crystal	symmetry	theory	remark	result	lab value
monoclinic CuCdGaS3	No. 8	r²SCAN	-	shortest bond length from Ga to its first coordination sphere 2.247 Å; longest Ga bond length in the first coordination shell 2.362 Å	-
tetragonal Cs2LiOCl	No. 123	MS0	-	calculated bandgap 2.56 eV	-
VN	I41md	HSE06	-	volume 8.3 A^3/atom	VN (Fm-3m): volume = 8.77 Å³/atom (diffraction)
trigonal Cd5SnS4Se2	No. 164	PET-OMAD-S (machine-learned potential)	-	modulus of rigidity (Hill average) 30.41 GPa; Young's modulus (Voigt–Reuss–Hill average) 79.77 GPa; elastic constant C11 110.8 GPa; elastic constant C12 50.21 GPa; elastic constant C13 53.12 GPa; elastic constant C33 101.3 GPa	-
rhombohedral ordered ZnSe0.5Te0.5	No. 166	r²SCAN	-	formation energy from the elements -0.36 eV per atom	-
monoclinic ordered CdBr0.25Cl1.75	No. 6	MS1	doubtful	hole effective mass mh* harmonically averaged over directions 1.353 mₑ	-
monoclinic ordered CaMnRhAs1.5P0.5	No. 5	r²SCAN	-	density of states N(E) averaged over approximately EF ± 0.4 eV 0.503 states/eV per atom; maximum phonon frequency at Γ (simulation cell) 411.1 1/cm; CaMnRhP2–CaMnRhAs2 mixing energy (I-4m2 endmembers as reference) -0.320 meV per atom	-
triclinic KYIn2I3Cl3	No. 1	r2SCANh	doubtful: the cell and its end members may not have kept one structure	KYIn2Cl6–KYIn2I6 mixing energy (R3 endmembers as reference) -5.711 meV per atom	-